Computed values

- trigonal Hf₂Ti₂CN₃ (No. 164): r²SCAN bulk resistivity at room temperature 29.1 μΩ-cm
- tetragonal Ni₅InTe (No. 123): r²SCAN bulk resistivity at room temperature 21.2 μΩ-cm
- NbNi6Ge (P-6m2): GGA-PBEsol bulk resistivity at room temperature 19.7 μΩ-cm
- AuAg3 (Pmm2): GGA-PBEsol bulk resistivity at room temperature 2.7 μΩ-cm
- tetragonal TiZrGe (No. 129), constrained to the TiVGe lattice: GGA-PBEsol bulk resistivity at room temperature 25.0 μΩ-cm
- C15 MgZn₂: GGA-PBEsol bulk resistivity at room temperature 6.3 μΩ-cm [experimental value: MgZn2 (P63/mmc): resistivity = 18.975 μΩ cm (polycrystal, 313 K, electrical conductivity, deformed sample)]
- orthorhombic TiZnAl (No. 71): r²SCAN bulk resistivity at room temperature 28.8 μΩ-cm
- tetragonal SrPdAlSi₂ (No. 119): r²SCAN bulk resistivity at room temperature 21.2 μΩ-cm
- trigonal Ca₂CuZn₆ (No. 164): r²SCAN bulk resistivity at room temperature 27.0 μΩ-cm
- tetragonal PtNiSi (No. 131): r²SCAN bulk resistivity at room temperature 7.5 μΩ-cm [experimental value: PtNiSi (P-62m): resistivity = 273 μΩ cm (polycrystal, 300 K, four-probe)]
- cubic WRhNi₄ (No. 216): r²SCAN bulk resistivity at room temperature 31.7 μΩ-cm
- tetragonal Sr₂Ge₃Al₅ (No. 115): GGA-PBEsol bulk resistivity at room temperature 41.7 μΩ-cm
- orthorhombic IrCoSi₂ (No. 31): r²SCAN (remark: doubtful) bulk resistivity at room temperature 135.4 μΩ-cm
- trigonal BaLaZn₂Sn₂ (No. 164), constrained to the BaSrZn₂Sn₂ lattice: r²SCAN (remark: doubtful) bulk resistivity at room temperature 124.9 μΩ-cm
- NiRh2 (Immm): r²SCAN bulk resistivity at room temperature 12.8 μΩ-cm
- tetragonal TiPtAuAg (No. 119): GGA-PBEsol bulk resistivity at room temperature 57.1 μΩ-cm
- Zr6CN5 (P-31m): r²SCAN bulk resistivity at room temperature 27.1 μΩ-cm
- tetragonal Ta₄GaSi (No. 97): r²SCAN bulk resistivity at room temperature 40.8 μΩ-cm
- orthorhombic ordered Ta₀.₂₅Nb₀.₇₅Mo (No. 25): GGA-PBEsol bulk resistivity at room temperature 60.9 μΩ-cm
- W3VC4 (Pmm2): r²SCAN bulk resistivity at room temperature 26.8 μΩ-cm
- cubic LuAg₂In (No. 225), constrained to the ScAg₂In lattice: GGA-PBEsol bulk resistivity at room temperature 15.2 μΩ-cm
- ZrTiNSe (R3m): r²SCAN bulk resistivity at room temperature 38.7 μΩ-cm
- tetragonal Sr₂RuCuSi₂ (No. 115): GGA-PBEsol bulk resistivity at room temperature 33.1 μΩ-cm
- Rh2NiInB (P4/mmm): GGA-PBEsol (remark: doubtful) bulk resistivity at room temperature 24.1 μΩ-cm
- tetragonal La₂SbSe (No. 123): r²SCAN bulk resistivity at room temperature 26.4 μΩ-cm
- orthorhombic Hf₃CN₂ (No. 71): GGA-PBEsol bulk resistivity at room temperature 11.1 μΩ-cm
- orthorhombic VMoIrRh (No. 47): GGA-PBEsol bulk resistivity at room temperature 12.7 μΩ-cm
- hexagonal LaZrSi₃ (No. 194), constrained to the LaTaSi₃ lattice: GGA-PBEsol bulk resistivity at room temperature 23.7 μΩ-cm
- Mo7Ge (Pm-3): r²SCAN bulk resistivity at room temperature 49.4 μΩ-cm
- hexagonal HfMoP (No. 189), constrained to the HfTiP lattice: GGA-PBEsol bulk resistivity at room temperature 59.2 μΩ-cm
- cubic RuNiMgGa (No. 216): r²SCAN bulk resistivity at room temperature 5.4 μΩ-cm
- tetragonal BaGa₃Si (No. 107): r²SCAN bulk resistivity at room temperature 14.2 μΩ-cm